formula & space group & expt. & method & result \\
\hline
Th6Mn23-type Y6Fe23 & Fm-3m & - & r²SCAN & Y-site V$_{zz}$ 7.93 ×10²¹ V/m²; EFG asymmetry parameter η at the Y site 0.00 \\
mercury(I) perrhenate & P2$_1$/c, monoclinic & - & HSE06 & calculated band gap E$_g$ 3.6 eV \\
silver magnesium gallium telluride Ag$_2$MgGaTe$_4$ & I-4, tetragonal & - & r2SCAN+rVV10 & Drude plasma energy ħΩ_p 2.33 eV; Fermi velocity v$_F$ (rms) 3.05 ×10⁵ m/s; bulk resistivity × electron mean free path 30.1 ×10⁻¹⁶ Ω m²; minimum unscreened plasma frequency 2.29 eV; maximum plasma frequency 2.39 eV; electrical resistivity times electron mean free path (ρ·λ) for transport along the best axis 29.5 ×10⁻¹⁶ Ω m² \\
Zn$_2$Ga$_8$Al$_3$ intermetallic & Cmmm, orthorhombic & - & r²SCAN & Zn-site V$_{zz}$ 0.92 ×10²¹ V/m²; EFG asymmetry parameter η at the Zn site 0.46; abs(C$_Q$) for Zn 2.70 MHz; max. NQR freq. (Zn) 0.780 MHz \\
germanium diselenide & Fdd2, orthorhombic & GeSe2 (phase not stated): refractive index 2.83 (at 589 nm, middle principal value), refractive index 2.65 (at 589 nm, least principal value) & r2SCAN+rVV10 shifted to the HSE06 gap & refractive index along the a axis at 589 nm 2.81; RI at 589 nm (along b) 2.77; refractive index n$_c$ at 589 nm 2.69 \\
LaCuZn & Pnma & - & r²SCAN & real part ε$_1$ of the complex permittivity for 633 nm light -8.8; ε″(633 nm) 16 \\
Pt$_5$Au$_3$ intermetallic & Cmmm, orthorhombic & - & r²SCAN & formation energy from the elements 0.1 eV/atom \\
Nb$_5$W$_4$Mn intermetallic & P4/mmm, tetragonal & - & r²SCAN & saturation magnetic polarisation J$_s$ 0.066 T; spin polarization P at the Fermi energy -16 % \\
delafossite copper aluminum oxide & R-3m, rhombohedral & - & r²SCAN & in-plane (ab) electron effective mass 1.4 mₑ; electron effective mass along the c axis 0.40 mₑ \\
Cs$_2$NaCmF$_6$ & Fm-3m, cubic & - & r²SCAN & DOS effective mass m$_d$* of the conduction band 30 mₑ; N$_C$ (300 K) 4.1e+21 per cm³; separation between the lowest conduction band and the next one of the same spin 0.32 eV; separation between the spin-up and spin-down conduction band minima 0.44 eV; m$_{dh}$* 34 mₑ; N$_V$ (300 K) 5.1e+21 per cm³ \\
ScMgNi$_4$ intermetallic & F-43m, cubic & - & r²SCAN & partial DOS of Sc 3d states at E$_F$ per eV and Sc atom 0.26; partial DOS of Ni 3d states at E$_F$ per eV and Ni atom 0.76 \\
Na2LiUSe4 & Fmmm & - & HSE06 & calculated smallest direct band-gap energy E$_g$,dir 1.70 eV \\
BaZn2In & R3m & - & r²SCAN & average Bader volume of Ba 31.8 Å^3; average Bader volume of Zn 22.3 Å^3; average Bader volume of In 32.8 Å^3 \\
Cr$_2$Ni$_{13}$ intermetallic & P-1, triclinic & - & r²SCAN & magnetic moment 0.5 Bohr magnetons per atom \\
Ti$_4$Co$_3$Cu intermetallic & Pmmm, orthorhombic & - & r²SCAN & elastic tensor component C$_{44}$ 43.4 GPa; elastic tensor component C$_{55}$ 91.3 GPa; elastic tensor component C$_{66}$ 91.1 GPa \\
neptunium rhodium hydride NpRh$_3$H & Pm-3m, cubic & - & r²SCAN & atomic volume 13 Å³/atom \\
PtAu$_2$Zn intermetallic & P4/mmm, tetragonal & - & r²SCAN & spectral reflectance R(λ) at 450 nm 59 %; spectral reflectance R(λ) at 550 nm 63 %; spectral reflectance R(λ) at 633 nm 59 %; spectral reflectance R(λ) at 650 nm 59 % \\
Y$_6$GaTe$_3$S$_2$ & C2/m, monoclinic & - & r2SCAN+rVV10 & spectral reflectance R(λ) at 450 nm 28 %; spectral reflectance R(λ) at 550 nm 31 %; spectral reflectance R(λ) at 633 nm 35 %; spectral reflectance R(λ) at 650 nm 37 % \\
TlInSiF6 & P3m1 & - & r²SCAN & energy separation between the two highest valence bands 1.34 eV \\
Zr$_2$Pd intermetallic & I4/mcm, tetragonal & - & r²SCAN & real part ε$_1$ of the complex permittivity for 633 nm light -8.4; ε″(633 nm) 23 \\
indium tin bromide In$_6$SnBr$_8$ & R-3, rhombohedral & - & r2SCAN+rVV10 & calculated E$_g$^dir (with SOC) 2.40 eV \\
calcium lanthanum titanium oxide CaLa$_2$TiO$_6$ & P2$_1$/c, monoclinic & - & HSE06 & calculated band gap E$_g$ 5.0 eV \\
MgXe$_2$ & P4/nmm, tetragonal & - & r2SCAN+rVV10 & ratio of absorption cross-section to particle volume for a small sphere suspended in water at wavelengths of 400 to 700 nm 35 μm²/μm³; ratio of absorption cross-section to particle volume for a small sphere suspended in water at wavelengths of 700 to 1350 nm 15 μm²/μm³ \\
niobium cobalt silicide Nb$_2$CoSi$_2$ & Immm, orthorhombic & - & r²SCAN & Nb 4d electron count per atom (filled states) 4.4; Nb 4d-band center vs. E$_F$ (occupied states) -2.61 eV; Co 3d electron count per atom (filled states) 8.0; Co 3d-band center vs. E$_F$ (occupied states) -2.06 eV; Si 3p electron count per atom (filled states) 2.8; Si 3p-band center vs. E$_F$ (occupied states) -4.27 eV \\
CrAsO4 & Imma & - & r2SCAN+U & c-axis hole effective mass 14 mₑ; hole effective mass along the a axis 26 mₑ; b-axis hole effective mass 35 mₑ \\
iron tantalum sulfide FeTa$_2$S$_4$ & P-3m1, trigonal & - & r2SCAN+rVV10 & average Bader volume of Fe 10.3 Å^3; average Bader volume of Ta 13.1 Å^3; average Bader volume of S 20.2 Å^3 \\
rubidium magnesium plutonium chloride RbMgPuCl$_6$ & P-31c, trigonal & - & r2SCAN+U & energy above hull (E$_{hull}$) 25 meV atom⁻¹; D$_{calc}$ 3.21 g/cm3 \\
lanthanum magnesium nickel oxide La$_2$MgNiO$_6$ & R-3, rhombohedral & - & r2SCAN+U & O 2p electron count per atom (filled states) 4.9; oxygen 2p band centre (filled states only, valence band top at zero) -2.01 eV \\
americium & P6$_3$/mmc, hexagonal & bulk modulus 30 GPa & r²SCAN & incompressibility 23 GPa \\
Sr$_2$Ca$_6$Au intermetallic & Fm-3m, cubic & - & r²SCAN & saturation magnetic polarisation J$_s$ 0.017 T; spin polarization P at the Fermi energy -27 % \\
barium protactinium zirconium oxide Ba$_2$PaZrO$_6$ & P4/mmm, tetragonal & - & r²SCAN & Pa local moment 0.57 μ_B \\
Ag$_3$ZnIn intermetallic & P-1, triclinic & - & r²SCAN & mean atoms-in-molecules (AIM) charge on Ag -0.18 e; mean atoms-in-molecules (AIM) charge on Zn 0.22 e; mean atoms-in-molecules (AIM) charge on In 0.32 e \\